Computed values

According to r²SCAN+U, Li<sub>12</sub>MgFe<sub>3</sub>(HPO<sub>4</sub>)<sub>4</sub>(PO<sub>4</sub>)<sub>4</sub> [P-1] (remark: the magnetic order is undecided) has a max. atomic moment of 3.46 Bohr magnetons, a μ<sub>0M</sub> of 0.08 T and a FM stabilisation energy against the most favourable competing order of -1 meV per magnetic atom.
According to r²SCAN+rVV10, Sc<sub>3</sub>SbTe<sub>2</sub> [Cmcm] has a formation energy from the elements of -1.32 eV atom⁻¹.
According to DFT-r2SCAN, CsErZnO3 [Cmcm] has a mean atomic volume of 17.8 Å³ per atom.
At the DFT-r2SCAN level, the (211) surface of CaIn2S4 [Imma] shows a surface energy γ of 0.45 J/m2.
According to r²SCAN+rVV10, the (201) surface of BaIrAs [P2<sub>1</sub>3] has a surface energy γ of 1.06 J/m2.
At the r²SCAN+rVV10 level, the (01-12) surface of BaSrAu<sub>2</sub>Bi<sub>2</sub> [P-3m1] shows a vacuum work function of 3.61 eV.
At the DFT-r2SCAN level, Zr<sub>3</sub>Ir<sub>2</sub>Zn [Pmma] shows a mean atomic volume of 18.1 Å³ per atom.
At the r²SCANh level, KCuSe [P63/mmc] shows a mean atomic volume of 24.1 Å³ per atom. Experimentally, it has a volume of 24.06 Å³/atom (diffraction).